First-principles data

Sc₂Sb [P4/nmm, #129]; GGA-PBE; atomic volume 23 Å³ per atom [lab value: volume = 23.09 Å³/atom (293 K, diffraction)]
Pd8P [I4/mmm]; r²SCAN; net magnetization 0.0 μB per atom